Calculated properties

Crystal & Symmetry & Case & Method & Result & measured \\
\hline
BaMgAu2Al2 & P-3m1 & - & AM05 & lowest zone-center optical phonon frequency (negative if imaginary) 61.37 1/cm & - \\
Ag$_2$CuAl & Imm2, No. 44 & - & HSE12s & calculated band gap E$_g$ 0.00 eV & - \\
CdGa$_2$PbAs$_4$ & I$\bar{4}$2m, No. 121 & - & r²SCAN & volume per atom 26.2 A^3/atom & - \\
K$_2$ZnSnBi$_2$ & P3m1, No. 156 & - & HSE06 & calculated band gap E$_g$ 0.00 eV & - \\
SrSi4O9 & C2 & - & PBEsol & electron effective mass m* 0.51 m0 & - \\
Li$_2$NaAuO & P4/mmm, No. 123 & - & PBEsol+D3 & hole eff. mass (directional harmonic avg.) 0.317 m0 & - \\
LiZrRuAs & F$\bar{4}$3m, No. 216 & - & HSE06 & electron effective mass m* 0.65 m0 & - \\
ordered ZnS$_{0.5}$Se$_{0.5}$ & P$\bar{4}$m2, No. 115 & - & LAK & calculated minimum direct band gap 2.448 eV & - \\
Mg$_2$AlSi & Amm2, No. 38 & - & r²SCAN & formation enthalpy -0.01 eV/atom & - \\
wurtzite gallium phosphide & - & +0.5% (11$\bar{2}$0) biaxial strain & sX-LDA & calculated band gap E$_g$ 1.76 eV & GaP (P63mc): band gap 2.19 eV (nanostructure, film, 10 K, photoluminescence excitation) \\
LaAg$_4$In & F$\bar{4}$3m, No. 216 & - & HSE06 & lowest zone-center optical phonon frequency (negative if imaginary) 50.94 1/cm & - \\
Al$_8$NP$_7$ & P$\bar{4}$m2, No. 115 & pressurized to 6 GPa & r²SCAN & lowest zone-center optical phonon frequency (negative if imaginary) 126.1 1/cm; average lattice thermal conductivity at 300 K 56.17 W/(m K); lattice thermal conductivity perpendicular to the c axis at 300 K 57.13 W/(m K); c-axis lattice thermal conductivity at 300 K 54.27 W/(m K); average κ$_L$ at 300 K (isotopically pure) 56.17 W/(m K) & - \\